InIr2O6 (P21/m), interstitial Mn
functional: DFT (r2SCAN)
volume that one added Mn atom takes up: 16.2 Å³
change of the cell's net moment with one Mn atom added: 2.91 μB

rhombohedral CaHf(BO3)2 (R-3)
functional: DFT (r2SCAN)
shear modulus: 62 GPa
Young's modulus: 159 GPa

BaSrCaPd3O6 (Fmmm), no spin
functional: DFT (r2SCAN)
bulk modulus: 88 GPa

monoclinic Ag2HgGeSe2S2 (C2)
functional: G0W0@r2SCAN (with r2SCAN's spin-orbit coupling added)
computed least direct gap by G0W0 with spin-orbit coupling: 1.05 eV
computed excess of the least direct gap over the band gap by G0W0 with spin-orbit coupling: 0.00 eV

cubic samarium (Im-3m), treated as non-magnetic
functional: DFT (r2SCAN)
volume: 34.3 Å³/atom
experimental value: Sm (P63/mmc): volume 33.79 Å³/atom (diffraction)

Rh2O3(II)-type indium oxide
functional: r2SCAN+rVV10, without spin-orbit coupling, over all directions
electron effective mass: 0.18 m_e
experimental value: In2O3 (cubic, Ia-3): electron mass 0.3 m_e

orthorhombic nickel monosilicide (Pmmn)
functional: r2SCAN, from the Fermi surface
mean plasma frequency: 5.04 eV
experimental value: NiSi (Pnma): plasma energy 3.8 eV (Drude fit to optical constants)

Zr6C2O (Pnnm), (100) surface, slab: large
functional: BEEF-vdW, on RPBE's structures
adsorption energy of H by BEEF-vdW: -1.07 eV

Mg2Si5N8 (Cc)
functional: DFT (r2SCAN)
electrons' distance to the next band at their edge: 1.12 eV
holes' least distance to the next band, among the states near their edge: 0.00 eV
hole mass in the lightest direction: 1.71 mₑ
hole mass in the heaviest direction: 11.5 mₑ
distance from the holes' edge to the other spin's: 0.00 eV
holes' distance to the next band at their edge: 0.06 eV

orthorhombic CaMgSb2 (Pnma)
functional: r2SCAN+rVV10
formation energy: -0.78 eV/atom

tetragonal Ti2VIn (P4/mmm)
functional: r2SCAN+rVV10
bulk modulus: 117 GPa

orthorhombic LiFeGeO4 (Imma)
functional: hybrid DFT (HSE06)
volume: 10.1 Å³/atom

PtAu2 (I4/mmm)
functional: DFT (r2SCAN)
magnetic moment: 0.00 μB/atom

tetragonal Y2Cu2Sn (P4/mbm)
functional: DFT (r2SCAN)
density: 6.71 g/cm³
energy above competing phases: 55 meV/atom
cohesive energy: 4.35 eV/atom
states at Fermi level: 0.54 per eV per atom

hexagonal Ti2TaAlC2 (P63/mmc)
functional: DFT (r2SCAN)
density: 7.01 g/cm³
energy above competing phases: -12 meV/atom
cohesive energy: 6.85 eV/atom
states at Fermi level: 0.38 per eV per atom

trigonal K3V3O8 (P-3m1)
functional: r2SCAN+U+rVV10
bulk modulus: 64 GPa